Computed values

scandium tin selenide ScSnSe3 (Cmc2_1, orthorhombic) | r2SCAN+rVV10 | volume per atom: 26 Å³ per atom
MgNb2O6 (magnesium metaniobate) (P4_2/mnm, tetragonal) | r2SCAN | volume per atom: 11 Å³ per atom [expt.: MgNb2O6 (Pbcn): volume = 11.31 Å³/atom (diffraction)]
VO(PO4) (P4/n) | r2SCAN+rVV10 | volume per atom: 11 Å³ per atom [expt.: VO(PO4) (Pnma): volume = 11.87 Å³/atom (diffraction)]
GaTe0.25S0.75 (P6_3/mmc, hexagonal), statistically disordered mixed crystal | r2SCAN+rVV10 | volume per atom: 24 Å³ per atom
ZnSnAs1.5P0.5 (I-42d, tetragonal), statistically disordered mixed crystal | r2SCAN+rVV10 | volume per atom: 24 Å³ per atom
CuGa0.25Fe0.75S2 (I-42d, tetragonal), statistically disordered mixed crystal | r2SCAN | volume per atom: 18 Å³ per atom
copper zinc aluminum telluride CuZn2AlTe4 (I-42m, tetragonal) | r2SCAN+rVV10 | volume per atom: 28 Å³ per atom
SrV2O6 (strontium metavanadate) (C2/c, monoclinic) | r2SCAN | volume per atom: 18 Å³ per atom [expt.: SrV2O6 (Pnma): volume = 12.49 Å³/atom (diffraction)]
Mo2O3 (molybdenum sesquioxide) (R-3c, rhombohedral) | r2SCAN+U | volume per atom: 12 Å³ per atom
MgV0.75Al1.25O4 (I41/amd), random alloy | r2SCAN+U | volume per atom: 10 Å³ per atom
Hf3CN2 (Immm, orthorhombic) | r2SCAN | volume per atom: 12 Å³ per atom
Tl3SbBr6 (P42/m) | r2SCAN+rVV10 | volume per atom: 32 Å³ per atom